Calculated properties

crystal & space group & measured & theory & remark & top optical phonon [cm-1] \\
\hline
NaAlSiO$_4$ & Cc, #9 & - & HSE06 & without LO-TO splitting & 1075 \\
WOBr$_4$ (tungsten oxytetrabromide) & I4, #79 & - & r2SCAN+rVV10 & without LO-TO splitting & 734 \\
Li$_2$CN$_2$ (lithium cyanamide) & I4/mmm, #139 & highest zone-centre phonon = 2035 cm⁻¹ (powder, diffuse-reflectance FTIR) & r2SCAN & without LO-TO splitting & 2058 \\
orthorhombic CaHfO3 & Pnma & - & r2SCAN & without LO-TO splitting & 793 \\
Ca$_2$WO$_5$ & Pna2$_1$, #33 & - & r2SCAN & without LO-TO splitting & 875 \\
GeSi2O6 & C2 & - & r2SCAN & without LO-TO splitting & 1171 \\
Na$_3$TiOF$_5$ & P2$_1$, #4 & - & r2SCAN & without LO-TO splitting & 897 \\
wurtzite magnesium sulfide & - & MgS (Fm-3m): highest zone-centre phonon = 240 cm⁻¹ (infrared spectroscopy) & r2SCAN & without LO-TO splitting & 339 \\